First-principles data

[PBEsol] orthorhombic BeHgZn3Se5 [C222], C2 order with 40% unlike pairs (remark: doubtful: it relaxed to a cell whose proportions differ from the given one's by over 8%): mean atomic volume = 22.4 Å3/atom
[r²SCAN] hcp ruthenium [P63/mmc], +1.5% uniaxial strain along [11-20]: mean atomic volume = 13.7 Å3/atom [expt.: unstrained Ru (P63/mmc): volume = 13.55 Å³/atom (diffraction)]
[PBEsol] trigonal AuIn2SnBi [P3m1], -1.5% biaxial strain in the (0001) plane: mean atomic volume = 26.5 Å3/atom
[r²SCAN] Pd2Ni [I4/mmm], spins alternating (001) planes: mean atomic volume = 13.6 Å3/atom
[LDA] cubic MgZrIrIn [F-43m]: mean atomic volume = 17.2 Å3/atom
[SCAN+rVV10] orthorhombic FeAg3F7 [Cmmm]: mean atomic volume = 13.7 Å3/atom
[r²SCAN] Ni3C2 [P4/mbm], at 6 GPa: mean atomic volume = 8.6 Å3/atom
[PBEsol] AlGa3N4 [Amm2]: mean atomic volume = 11.6 Å3/atom
[r²SCAN] CrIr2Ge [Fm-3m]: mean atomic volume = 14.0 Å3/atom
[SevenNet-l3i5 (machine-learned potential)] orthorhombic In3SbAs2 [Imm2]: mean atomic volume = 31.8 Å3/atom
[PBEsol] monoclinic CuSn2Sb3 [Cc]: mean atomic volume = 31.2 Å3/atom
[PET-MAD-S 1.6 (machine-learned potential)] ThCr2Si2-type BaRh2As2, +1% uniaxial strain along [001]: mean atomic volume = 21.6 Å3/atom
[PET-OMat-S (machine-learned potential)] trigonal Fe3Co5Pd2 [P3m1]: mean atomic volume = 12.1 Å3/atom
[MACE-MPA-0 (machine-learned potential)] tetragonal barium iron niobate (Ba2FeNbO6) [P4/mmm], started as P4/mmm: mean atomic volume = 14.0 Å3/atom
[PET-OMat-S+D3(BJ) (machine-learned potential)] monoclinic ZrSn2S4Se2 [Cm], +1.6% uniaxial strain along [010]: mean atomic volume = 23.6 Å3/atom
[PET-OMat-S+D3(BJ) (machine-learned potential)] GdAgOSe [P4/nmm], +4.5% biaxial strain in the (001) plane: mean atomic volume = 18.7 Å3/atom
[SevenNet-l3i5 (machine-learned potential)] orthorhombic MnNi5 [Cmmm]: mean atomic volume = 11.0 Å3/atom
[PET-OMat-S+D3(BJ) (machine-learned potential)] monoclinic C2As2F12N2Te4 [P21/c], at 0.5 GPa: mean atomic volume = 17.8 Å3/atom
[PET-MAD-S 1.6 (machine-learned potential)] LaPS [Pnma], +3% uniaxial strain along [100]: mean atomic volume = 24.0 Å3/atom
[CHGNet 0.3.0 (machine-learned potential)] B1 cesium fluoride: mean atomic volume = 29.0 Å3/atom [expt.: volume = 27.11 Å³/atom (diffraction)]
[r²SCAN] Ni5Si [P-62m]: mean atomic volume = 10.4 Å3/atom
[N12] rhombohedral Sr2PdAl [R3m]: mean atomic volume = 32.8 Å3/atom
[PBEsol] monoclinic K3Ag2AuAs2 [C2/m], -2.4% biaxial strain in the (001) plane: mean atomic volume = 25.9 Å3/atom
[r²SCAN+rVV10] Y2Ni5Si2 [P4/mmm]: mean atomic volume = 14.4 Å3/atom